r²SCAN gives BaVO3 [P63/mmc, hexagonal] a shear modulus of elasticity of 73 GPa and a modulus of elasticity in tension of 186 GPa.
r²SCAN gives the (100) surface of ZnSi2PN5 [P21] an ionization potential (IP) of 5.26 eV.
r²SCAN predicts that CaZnO2 [R-3m, rhombohedral] has a calculated E_g (direct) of 3.44 eV.
r2SCAN+U gives chromium(II) fluoride (CrF2) [P42/mnm, tetragonal] a theoretical density of 3.59 g/cm³ and a signed distance to the hull of all other phases (positive above) of 58 meV/atom. Experiment gives CrF2 (P21/c) a density of 3.79 g/cm³ (298 K).
DD-r2SCANH with spin-orbit coupling gives magnesium tantalate (MgTa2O6) [P42/mnm, tetragonal] a calculated E_gap of 5.20 eV. Measurements on it find a band gap of 4.28 eV (absorption edge in optical transmission).
r²SCAN gives the (20-21) surface of Sr3PbO [P63/mmc] an E_surf of 0.76 J m-2.
r²SCAN predicts that NaSr4Al2B8O18Cl3 [P42nm, tetragonal] has a total magnetic moment per atom of 0.00 μB/atom.
r²SCAN predicts that a Mg2ZnN2(101) slab [I4/mmm, tetragonal] has an E_surf of 0.81 J m-2.
r²SCAN gives a BaLa4Si3O13(0001) slab [P-6, hexagonal] an E_surf of 0.82 J m-2.
r2SCAN+rVV10 predicts that PbSnPoTe [R3m, rhombohedral] has a total magnetic moment per atom of 0.00 μB/atom.
r²SCAN gives Sc3SiC3 [P63mc] a theoretical density of 3.50 g/cm³, a signed distance to the hull of all other phases (positive above) of 109 meV/atom, an atomization energy per atom of 6.17 eV per atom and a DOS at the Fermi level of 0.38 per eV per atom.
r2SCAN+U predicts that Ca2MnO4 [I41/acd] has a max. atomic moment of 2.50 μB, a magnetic polarization J of 0.00 T and an energy gain of the FM state over the most stable alternative spin configuration of -34 meV per magnetic atom. As measured, Ca2MnO4 (I41/acd) has an ordered moment of 2.6 μB (for Mn, 1.5 K, neutron powder diffraction).
r²SCAN predicts that Mg2CoGaGe2 [Pccm, orthorhombic] (no spin) has a theoretical density of 5.35 g/cm³ and a DOS at the Fermi level of 0.469 per eV per atom.
r²SCAN predicts that a Sc2VMoC4(01-18) slab [R-3m, rhombohedral] has an E_surf of 1.86 J m-2.
HSE06 predicts that Pt2GeP2S [Pm] has a calculated E_g (direct) of 1.48 eV, a theoretical density of 9.29 g/cm³ and a signed distance to the hull of all other phases (positive above) of 54 meV/atom.
isotropic Eliashberg theory in PBEsol predicts that Pb3Sn2 [Cmcm, orthorhombic] has a superconducting T_c within the isotropic approximation to Eliashberg theory of 5.3 K.